{"formula": "tetragonal cupric oxide", "sg": "No. 131", "case": "biaxially strained by +1.5% in the (100) plane", "xc": "r²SCAN+rVV10", "volume [Å³ per atom]": 10.8, "measured": "unstrained CuO (C2/c): volume 9.85 Å³/atom (diffraction)"}
{"formula": "CaTlSCl", "sg": "R3m", "xc": "DFT-LDA", "volume [Å³ per atom]": 25.6}
{"formula": "Mg3Y2Sc", "sg": "P4/mmm", "xc": "r2SCAN meta-GGA", "volume [Å³ per atom]": 26.3}
{"formula": "orthorhombic ScV5", "sg": "No. 65", "xc": "vdW-DF", "volume [Å³ per atom]": 15.5}
{"formula": "monoclinic barium peroxide", "sg": "No. 12", "xc": "r2SCAN meta-GGA", "remark": "doubtful: two programs disagree under PBEsol", "volume [Å³ per atom]": 16.6, "measured": "BaO2 (I4/mmm): volume 16.33 Å³/atom (diffraction)"}
{"formula": "tetragonal diniobium nitride", "sg": "No. 136", "xc": "r2SCAN meta-GGA", "volume [Å³ per atom]": 13.7}
{"formula": "orthorhombic Cu2ZnI2Cl2", "sg": "No. 35", "xc": "PET-OMat-S+D3(BJ) (machine-learned potential)", "volume [Å³ per atom]": 25.3}
{"formula": "orthorhombic Co4Ni", "sg": "No. 71", "xc": "EAM (force field)", "volume [Å³ per atom]": 11.1}
{"formula": "HfCuSi2", "sg": "P4/nmm", "case": "-2.4% biaxial strain in the (001) plane", "xc": "r2SCAN meta-GGA", "volume [Å³ per atom]": 14.7}
{"formula": "Ba2CdSeO6", "sg": "Fm-3m", "xc": "DFT (PBEsol)", "volume [Å³ per atom]": 13.5}
{"formula": "monoclinic Zn2SnSiN4", "sg": "No. 6", "xc": "SG4", "volume [Å³ per atom]": 12.0}
{"formula": "orthorhombic Ba2Cu2In", "sg": "No. 71", "xc": "HSE06 hybrid DFT", "remark": "doubtful: this method may have relaxed the cell to another structure than the given one", "volume [Å³ per atom]": 30.6}
{"formula": "orthorhombic copper zinc silicon sulfide", "xc": "PET-OMAD-S (machine-learned potential)", "volume [Å³ per atom]": 17.5, "measured": "volume 18.26 Å³/atom (296 K, diffraction)"}
{"formula": "trigonal Mg6IrCu2", "sg": "No. 164", "xc": "HSE06 hybrid DFT", "volume [Å³ per atom]": 17.4}
{"formula": "rhombohedral Sc2CF2", "sg": "No. 166", "case": "biaxially strained by +1.5% in the (0001) plane", "xc": "HSE06+D3", "volume [Å³ per atom]": 13.6}
{"formula": "monoclinic Ti2Ni3", "sg": "No. 12", "xc": "DFT (PBEsol)", "volume [Å³ per atom]": 12.3}